DFT results

Task: estimate the HSE06 result for Bi2SiO5 [C2/c].
Answer: total magnetic moment per atom 0.00 μ_B/atom

Task: estimate the r2SCAN result for CuZnGa4 [I4/mcm].
Answer: total magnetic moment per atom 0.00 μ_B/atom

Q: What does r2SCAN give for Ca3Al2GeAs [Imm2]?
A: The total magnetic moment per atom is 0.00 μ_B/atom.

Q: What does r2SCAN give for GaPdNb6 [Pm-3] (remark: the magnetic order is undecided)?
A: The total magnetic moment per atom is 0.22 μ_B/atom.

Q: What does r2SCAN give for kesterite SnBeCu2S4?
A: The total magnetic moment per atom is 0.00 μ_B/atom.

Q: What does r2SCAN give for Be2TaB2 [I4/mmm]?
A: The total magnetic moment per atom is 0.00 μ_B/atom.

Task: estimate the r2SCAN result for Zn2Ru2SrB [P4/mmm] (remark: the magnetic order is undecided).
Answer: total magnetic moment per atom 0.09 μ_B/atom

Q: What does r2SCAN give for Co3Fe2Mn [P4/mmm]?
A: The total magnetic moment per atom is 2.33 μ_B/atom.

Task: estimate the rev-vdW-DF2 result for Sc2C [P-3m1].
Answer: total magnetic moment per atom 0.00 μ_B/atom

Task: estimate the vdW-DF3-opt2 result for RbAgCd2 [R3m].
Answer: total magnetic moment per atom 0.00 μ_B/atom

Task: estimate the r2SCAN+rVV10 result for Cs2PdAs2 [Cmcm].
Answer: total magnetic moment per atom 0.00 μ_B/atom

Q: What does r2SCAN give for Fe5Mn [Amm2]?
A: The total magnetic moment per atom is 2.96 μ_B/atom.

Q: What does r2SCAN give for Cr7Mo [R-3m]?
A: The total magnetic moment per atom is 0.00 μ_B/atom.

Q: What does PBEsol give for Hf2CSb [P63/mmc]?
A: The total magnetic moment per atom is 0.00 μ_B/atom.

Q: What does r2SCAN give for AuCsO2 [Cmcm]?
A: The total magnetic moment per atom is 0.00 μ_B/atom.

Task: estimate the r2SCAN+U result for RaPtS2 [Cmcm].
Answer: total magnetic moment per atom 0.00 μ_B/atom

Task: estimate the r2SCAN result for ZrCuRbTe3 [Cmcm].
Answer: total magnetic moment per atom 0.00 μ_B/atom

Q: What does revTPSS give for CuAl2-type Cr2B?
A: The total magnetic moment per atom is 0.00 μ_B/atom.

Task: estimate the r2SCAN+U result for CoMgO2 [P4/mmm].
Answer: total magnetic moment per atom 0.00 μ_B/atom

Task: estimate the r2SCAN+rVV10 result for Sn5O6 [P21/c].
Answer: total magnetic moment per atom 0.00 μ_B/atom

Task: estimate the r2SCAN+U result for VYbO3 [P-1].
Answer: total magnetic moment per atom 0.20 μ_B/atom

Task: estimate the r2SCAN result for InAuY [P-62m].
Answer: total magnetic moment per atom 0.00 μ_B/atom

Task: estimate the r2SCAN result for Co3Mn [Fm-3m].
Answer: total magnetic moment per atom 2.27 μ_B/atom
Experiment gives Co0.75Mn0.25 (alloy, Fm-3m) a saturation moment per atom of 0.5 μB (magnetisation).

Task: estimate the r2SCAN result for VTiS3 [P21/m].
Answer: total magnetic moment per atom 0.00 μ_B/atom